Calculated properties

r²SCAN predicts that cubic LiScSn (F4̄3m, No. 216) has a net magnetic moment μ of 0.00 μ_B/atom.

r²SCAN gives monoclinic V₄Mn₂C₅(101̄) surface (C2/m, No. 12) an E_vac − E_F of 4.41 eV.

r2SCAN+U+rVV10 gives monoclinic BiCuNi₂O₆ (P2₁/c, No. 14) a density ρ of 7.55 g/cc and an energy relative to competing phases of 87 meV per atom.

DD-r2SCANH with spin-orbit coupling predicts that Ba3SiO (Pnma) has an E_g^dir − E_g (DD-r2SCANH) of 0.02 eV.

r²SCAN gives TiSi3 (Cmcm) a density ρ of 3.42 g/cc, an energy relative to competing phases of 222 meV per atom, a cohesive energy E_c of 4.86 eV/atom and a density of states at the Fermi level of 0.34 per eV per atom.

r2SCAN+U predicts that monoclinic NiTiMoO₆ (P2/c, No. 13) has a highest magnetic moment on any atom of 1.69 μB, a magnetisation μ_0M of 0.00 T and a FM stabilisation energy against the most favourable competing order of -9 meV per magnetic atom.

r2SCAN+U predicts that triclinic SrCo₂GeO₆ (P1̄, No. 2) has a density ρ of 5.05 g/cc and an energy relative to competing phases of 44 meV per atom.

AMSET (on r2SCAN's bands) predicts that monoclinic CdZn₂TeSe₂ (Cc, No. 9) has a μ_n in the cell of 498.8 cm² V⁻¹ s⁻¹ and a hole mobility in the cell of 30.5 cm² V⁻¹ s⁻¹.

r²SCAN predicts that triclinic Na₄WSe₄S (P1̄, No. 2) has a density ρ of 3.69 g/cc, an energy relative to competing phases of 42 meV per atom and a cohesive energy E_c of 3.50 eV/atom.

r²SCAN gives tetragonal VPd₆Te₂ (I4mm, No. 107) a net magnetic moment μ of 0.00 μ_B/atom.

HSE06 predicts that monoclinic BeInAl₂SiN₅ (Cc, No. 9) has a V/N of 10.3 Å3/atom.

r²SCAN predicts that Co5Pd3 (R-3m) has a density ρ of 10.14 g/cc, an energy relative to competing phases of 91 meV per atom, a cohesive energy E_c of 4.41 eV/atom and a density of states at the Fermi level of 0.81 per eV per atom.

Measurements on NaScTe2 (R-3m) find a band gap of 1.2 eV (powder, optical absorption). HSE06 gives trigonal NaScTe₂ (P3̄m1, No. 164) a calculated band gap of 1.47 eV.

r²SCAN predicts that AuGaZrO4 (Cm) has a density ρ of 7.79 g/cc, an energy relative to competing phases of 139 meV per atom and a cohesive energy E_c of 5.56 eV/atom.

r2SCAN+U gives rhombohedral MgGe₂VO₆ (R3̄, No. 148) a density ρ of 5.30 g/cc and an energy relative to competing phases of 44 meV per atom.

r²SCAN gives CaFeC2 (Amm2) a calculated minimum direct energy gap of 0.62 eV.

r²SCAN predicts that GeTcO4 (I41md) has a density ρ of 6.32 g/cc, an energy relative to competing phases of 28 meV per atom and a cohesive energy E_c of 5.27 eV/atom.

As measured, Al2Se3 (Cc) has a formation enthalpy of -566.8 kJ/mol (powder, 298 K, tabulated standard enthalpy of formation). r2SCAN+rVV10 gives monoclinic Al₂Se₃ (C2/m, No. 12) (nonmagnetic calculation) a formation enthalpy of -0.95 eV/atom.

r²SCAN gives tetragonal Mn₂Pd₂B (P4/mmm, No. 123) a formation enthalpy of -0.09 eV/atom.

r²SCAN predicts that La3Ag3Al2 (P-62m) has a density ρ of 6.46 g/cc, an energy relative to competing phases of 107 meV per atom, a cohesive energy E_c of 3.74 eV/atom and a density of states at the Fermi level of 0.74 per eV per atom.

G0W0@r2SCAN predicts that cubic CsLiSi₂ (Fd3̄m, No. 227) (start: r²SCAN) has a minimum direct G0W0 band gap (r2SCAN starting point) of 1.59 eV and an energy difference between the lowest direct and fundamental quasiparticle gaps (G₀W₀, r²SCAN starting point) of 0.00 eV.

r²SCAN gives rhombohedral Al₃C₂ (R3̄m, No. 166) a V/N of 12.0 Å3/atom.

r2SCAN+rVV10 predicts that Cs2Te (P63/mmc) has a V/N of 56.4 Å3/atom.

r²SCAN predicts that the (201) surface of B4C (Cmc21) (remark: may be polar) has a surface energy σ of 3.47 J/m^2.

r²SCAN gives tetragonal MnGe₂ (I4/mcm, No. 140) a net magnetic moment μ of 0.00 μ_B/atom.

r2SCAN+rVV10 predicts that monoclinic AlTiS₃ (C2/m, No. 12) (remark: the magnetic order is undecided) has a net magnetic moment μ of 0.07 μ_B/atom.

r2SCAN+U gives orthorhombic YCoB₂O₆ (Pbcn, No. 60) a V/N of 9.0 Å3/atom.

r2SCAN+rVV10 predicts that orthorhombic CaY₂OTe₃ (Imm2, No. 44) has a density ρ of 4.62 g/cc, an energy relative to competing phases of 181 meV per atom and a cohesive energy E_c of 5.19 eV/atom.

HSE06 gives monoclinic NaRuSiO₅ (C2/c, No. 15) a calculated minimum direct energy gap of 2.46 eV.

r²SCAN gives the (102) surface of CuPN2 (I-42d) a surface energy σ of 1.65 J/m^2.

r²SCAN gives ZnScO (P3) (remark: the magnetic order is undecided) a highest magnetic moment on any atom of 0.23 μB, a magnetisation μ_0M of 0.01 T, an abs(P(E_F)) of 11 % and a FM stabilisation energy against the most favourable competing order of 0.0 meV per magnetic atom.

r²SCAN predicts that Hf5Ti2B2 (Cmc21) has a V/N of 17.0 Å3/atom.